Calculated properties

Task: estimate the PBE result for O6Si2Ti in C222 (-1% (001) biaxial strain).
Answer: calculated smallest valence-to-conduction band gap at the same k-point 4.165 eV

Q: What does LDA give for YAl2N3 (yttrium aluminum nitride) in Cmc21 ([010] axis strained uniaxially by +2%)?
A: The atomic volume is 12.1 Å3/atom.

Q: What does r2SCAN give for fcc lanthanum metal in Fm-3m?
A: The elastic stiffness c44 is 14.03 GPa.
As measured, it has a C44 of 18 GPa (fcc, single crystal, 298 K, metastable fcc phase).

Task: estimate the PBEsol result for InGaO3 in R32 (-0.75% biaxial strain in the (10-10) plane).
Answer: calculated band gap 1.36 eV
As measured, unstrained InGaO3 (β-Ga2O3 type, C2/m) has a band gap of 3.3 eV (approximate).

Task: estimate the PET-OMAD-S (machine-learned potential) result for chalcopyrite CuAlSe2 in I-42d (-1.5% biaxial strain in the (001) plane).
Answer: atomic volume 21.1 Å3/atom
As measured, unstrained CuAlSe2 (I-42d) has a volume of 21.54 Å³/atom (diffraction).

Q: What does BLYP+D3 give for zinc-blende ZnTe (+2.4% (001) biaxial strain)?
A: The strain energy is 5.220 meV per atom and the average of the two in-plane principal stresses (tension taken as positive) is 1.152 GPa.

Task: estimate the PBE result for Ga2AlP3 (gallium aluminum phosphide) in I-4m2 (-2.4% (001) biaxial strain).
Answer: εzz (z normal to the (001) plane) 2.104 %

Task: estimate the PBEsol result for ScCu intermetallic in Pm-3m (in the unit cell of ScAg).
Answer: DOS within ~0.2 eV of EF 0.779 states/eV per atom, mean Fermi speed 4.481 10⁵ m/s, Voigt–Reuss–Hill shear modulus 29.66 GPa, Hill-averaged Young's modulus 73.52 GPa, elastic stiffness c11 82.46 GPa and elastic stiffness c12 29.31 GPa

Task: estimate the GW (G₀W₀@PBE) result for MgZnO2 (magnesium zinc oxide) in P3m1.
Answer: calculated smallest valence-to-conduction band gap at the same k-point 3.268 eV
When MgZnO2 (alloy, P63mc) is measured, the band gap is 4.5 eV (film).

Q: What does r2SCAN give for Ge3Si2Sn in Cc?
A: The minimum first-shell coordination distance d_min of Sn is 2.601 Å and the longest Sn–neighbour distance in the first coordination sphere is 2.631 Å.

Q: What does PBE+D3(BJ) give for Al4SSe2Te in P3m1 (+2.25% [1-100]/[11-20] shear strain)?
A: The harmonic average of the effective mass of holes over crystal directions is 0.311 mₑ, the strain energy is 1.329 meV per atom and the shear stress σs is 0.753 GPa.

Task: estimate the LDA result for germanium carbide in P3m1 (-4.5% (0001) biaxial strain).
Answer: calculated band gap 1.54 eV

Q: What does TASK give for PbZnS2 (lead zinc sulfide) in Cm (+1.5% biaxial strain in (010), no Poisson relaxation)?
A: The calculated smallest valence-to-conduction band gap at the same k-point is 2.700 eV.

Task: estimate the PBE result for cubic boron nitride ([110] axis strained uniaxially by +2.4%).
Answer: strain energy 8.950 meV per atom and stress along the uniaxial loading direction (positive for tension) 19.49 GPa

Q: What does MACE-MPA-0 (machine-learned potential) give for PdPtGe2 (palladium platinum germanide) in P4mm?
A: The lowest ω_opt(Γ) (< 0 if imaginary) is 70.17 cm-1.

Task: estimate the MACE-MPA-0 (machine-learned potential) result for AsK2Mn2P in P4mm (remark: doubtful: it relaxed to a cell whose proportions differ from the given one's by over 8%).
Answer: bulk modulus K 17 GPa

Q: What does PBEsol give for copper thiogallate in R-3m (remark: without LO-TO splitting)?
A: The ω_max(Γ) is 281 cm-1.
Experimentally, CuGaS2 (chalcopyrite, I-42d) has a highest zone-centre phonon of 372 cm⁻¹ (Raman spectroscopy).

Task: estimate the PBE result for rutile magnesium difluoride in P42/mnm (+3% (001) biaxial strain).
Answer: εs 5.8
In experiments on unstrained MgF2 (P42/mnm), the static permittivity is 5.1 (ceramic, hot-pressed).

Task: estimate the PET-MAD-S 1.6 (machine-learned potential) result for BrCs2F6Te in Fm-3m (remark: without LO-TO splitting).
Answer: ω_max(Γ) 469 cm-1

Q: What does PBE give for a sheet of HfPtS4 (remark: without LO-TO splitting)?
A: The ω_max(Γ) is 330 cm-1.

Q: What does SevenNet-0 (machine-learned potential) give for WMoO6 (tungsten molybdenum oxide) in P21?
A: The bulk modulus K is 51 GPa.

Task: estimate the Stillinger-Weber (force field) result for Hg2SSe in Pmc21 (remark: without LO-TO splitting).
Answer: ω_max(Γ) 342 cm-1

Task: estimate the PBEsol result for ZrMoP (zirconium molybdenum phosphide) in P-62m (+1.6% (0001) biaxial strain).
Answer: DOS at EF 0.428 states/eV per atom, strain energy 9.656 meV per atom and average of the two in-plane principal stresses (tension taken as positive) 6.258 GPa

Task: estimate the SevenNet-l3i5 (machine-learned potential) result for ZrWAlC in P-3m1 (P3m1 order with 17% unlike pairs).
Answer: isotropic aggregate VS 2.524 km s⁻¹ and θD from the mean sound velocity 336.2 K

Q: What does LDA give for SrTaO2Se in P4/mmm?
A: The ΔHf is -2.38 eV atom⁻¹.

Task: estimate the PBEsol result for ZnGaAlSe4 (zinc gallium aluminum selenide) in I-4.
Answer: harmonic average of the effective mass of holes over crystal directions 0.335 mₑ, Voigt–Reuss–Hill shear modulus 25.80 GPa, Hill-averaged Young's modulus 64.34 GPa, elastic stiffness c11 61.68 GPa and elastic stiffness c12 29.33 GPa

Task: estimate the rVV10 result for CuZnO2 in P4mm.
Answer: DOS within ~0.2 eV of EF 0.239 states/eV per atom and mean Fermi speed 5.122 10⁵ m/s

Q: What does PBEsol give for Au in Fm-3m?
A: The elastic stiffness c44 is 35.67 GPa.
In the lab, Au (Fm-3m) shows a C44 of 42 GPa (fcc, 298 K).

Task: estimate the SevenNet-l3i5 (machine-learned potential) result for LuPd4P2 (lutetium palladium phosphide) in P42/mnm.
Answer: elastic stiffness c44 28.22 GPa, Poisson's ratio (Voigt–Reuss–Hill average) 0.414, longitudinal wave speed cL in a polycrystal 4.053 km s⁻¹, isotropic aggregate VS 1.552 km s⁻¹ and θD from the mean sound velocity 207.0 K

Q: What does PBEsol give for frohbergite (iron ditelluride)?
A: The lowest ω_opt(Γ) (< 0 if imaginary) is 114.3 cm-1.

Q: What does PBE give for CsScNb2O7 in P4/mmm?
A: The CBM effective mass is 0.48 mₑ.

Q: What does CHGNet 0.3.0 (machine-learned potential) give for cubic lead titanium oxide in Pm-3m (P = 5 GPa)?
A: The lowest ω_opt(Γ) (< 0 if imaginary) is -195.3 cm-1.